According to HSE06, Nb8Ni3Ru [No. 12] (-3% equibiaxial strain in (001)) has a calculated electronic band gap of 0.0 eV.
At the LDA level, ScNi5 [No. 216] (+1.6% equibiaxial strain in (111)) shows a V/N of 12 A^3/atom. When unstrained ScNi5 (P6/mmm) is measured, the volume is 12.34 Å³/atom (diffraction).
According to optB88-vdW, Ba3SrC8 [C2] (remark: doubtful) has a direction-averaged hole mass m_h (harmonic mean) of 4.277 mₑ.
According to r2SCAN, Sc2CS [R3m] (+1% biaxial strain in the (0001) plane) (remark: without LO-TO splitting) has a highest-frequency Γ mode without LO–TO splitting of 537 cm^-1.
According to HSE06, Mg5Li [P-62m] (on the lattice of Mg5Zn) has a calculated electronic band gap of 0.0 eV.
At the HSE06 level, TaNbN [No. 157] (remark: doubtful: it includes the strain energy of another functional's geometry) shows an E_form of -1.1 eV per atom.
At the PET-OMat-S (machine-learned potential) level, BeSnPAs [No. 9] shows a V/N of 21 A^3/atom.
At the HSE06+D3 level, YVS4 [No. 2] shows a calculated electronic band gap of 2.3 eV.
According to r2SCAN, MgMnCu4Si2S8 [No. 6] has an E_form of -0.8 eV per atom.
At the PBEsol level, Ta3W2Ru [No. 35] shows a compression modulus of 262 GPa.
According to PBEsol, Pb5S4Se [R-3m] has a compression modulus of 59 GPa.
According to MACE-MPA-0 (machine-learned potential), La2PdZnAs2O2 [No. 115] ([100] axis strained uniaxially by +0.8%) (remark: without LO-TO splitting) has a highest-frequency Γ mode without LO–TO splitting of 395 cm^-1.
At the LDA level, BaSF [No. 12] shows a calculated lowest direct band-gap energy E_dir of 2.329 eV. Measurements on it find a band gap of 2.7 eV (optical reflectance).
At the r2SCAN+D4 level, chalcopyrite AgGaS2 [No. 122] shows a frequency of the lowest Γ-point optical mode (negative values denote imaginary frequencies) of 32.17 cm^-1, an average ε_∞ of 6.252 and a direction-averaged n(0) of 2.500. In the lab, it shows an electronic permittivity of 5.7 (optical reflectivity) and a refractive index of 2.4 (chalcopyrite).
At the HSE06+D3 level, PdO2 [P-3m1] shows a frequency of the lowest Γ-point optical mode (negative values denote imaginary frequencies) of 542.1 cm^-1.
At the r2SCAN level, IrCoSi2 [No. 31] (at the lattice parameters of IrPdSi2) shows an average nearest-neighbor distance of 2.386 Å and an average nearest-neighbor distance at the 10-coordinate Co site of 2.653 Å.
According to PBEsol, VSn [No. 65] has a V/N of 19 A^3/atom.
According to PBEsol, Nb3Ir [Pm-3n] has an a-axis lattice constant of 5.109 Å, a mass density of 11.73 g/cc and an average nearest-neighbor distance of 2.630 Å. In the lab, it shows a = 5.139 Å (A15) and a density of 11.52 g/cm³.
At the HSE06 level, Ti2ZnGa [No. 123] shows a compression modulus of 122 GPa.
At the r2SCAN level, Al4PAs3 [No. 115] (+3% equibiaxial strain in (001)) shows a calculated lowest direct band-gap energy E_dir of 1.502 eV.
At the RS-DDH level, Na2PdSe2 [No. 36] shows a calculated electronic band gap of 1.6 eV.
At the SevenNet-0 (machine-learned potential) level, NiPdAg4 [No. 47] (at the lattice parameters of PtPdAg4) (remark: without LO-TO splitting) shows a highest-frequency Γ mode without LO–TO splitting of 160 cm^-1.
According to PBE0, Li2Ba2SbBi [No. 187] has a calculated electronic band gap of 1.8 eV.
According to HSE06, AgPtNiZn [I-4m2] (on the lattice of MgPtNiZn) has a density of states within about 0.2 eV of the Fermi energy of 0.246 states/eV per atom, a spin polarization near the Fermi level of -8.04 % and a largest atomic spin magnetic moment of 0.934 μ_B.